PBE+U run on PrVNbO6 (space group C2) finished: formation energy from the elements = -3.1 eV atom⁻¹
GGA-PBEsol run on GeSi3 (space group R3m) finished: direction-averaged hole mass m_h (harmonic mean) = 0.182 m_0
GGA-PBEsol run on L21 ZnCo2Ge finished: near-Fermi-level density of states (DOS, window half-width ≈ 0.2 eV) = 0.660 states/eV per atom, mean magnitude of the group velocity on the Fermi surface = 2.606 10⁵ m/s, intraband plasma frequency ω_p (isotropic average) = 4.281 eV, directionally averaged resistivity–mean free path product = 12.57 10⁻¹⁶ Ω m²
r²SCAN run on MgZn5O6 (space group R3) finished: direction-averaged hole mass m_h (harmonic mean) = 0.716 m_0
GGA-PBE run on RuCo (space group C2/m), uniaxially strained by +1.5% along [010] finished: largest Co–ligand distance in the first coordination shell = 2.687 angstrom, average Poisson strain = -0.426 %
PBE+D3 run on thenardite (disodium sulfate) (remark: doubtful: it includes the strain energy of another functional's geometry) finished: formation energy from the elements = -1.8 eV atom⁻¹ [experiment: formation enthalpy -328.3 kcal/mol (298 K)]
GGA-PBE run on SnPbSi4Ge6 (space group Pm) finished: volume = 25 Å3/atom
MACE-MPA-0 (machine-learned potential) run on Li4Au2GaPb (space group R3m), under biaxial strain of -2% in the (10-10) plane finished: E_strain = 3.200 meV/atom, average of the two in-plane principal stresses (tension taken as positive) = -1.544 GPa
r²SCAN run on Al2ScN3 (space group P3m1), fixed Al2GaN3 cell (remark: without LO-TO splitting) finished: highest Γ-point phonon frequency = 906 1/cm
GGA-PBEsol run on MnIrB2P2 (space group P1) (remark: doubtful) finished: near-Fermi-level density of states (DOS, window half-width ≈ 0.2 eV) = 0.192 states/eV per atom
r²SCAN run on elemental gallium-I finished: volume = 19 Å3/atom [experiment: volume 19.59 Å³/atom (diffraction)]
r²SCAN run on KBiHf2O6 (space group Fm-3m) finished: cell length a = 8.212 angstrom, calculated density = 8.407 g/cc, average nearest-neighbor distance ⟨d_NN⟩ = 2.223 angstrom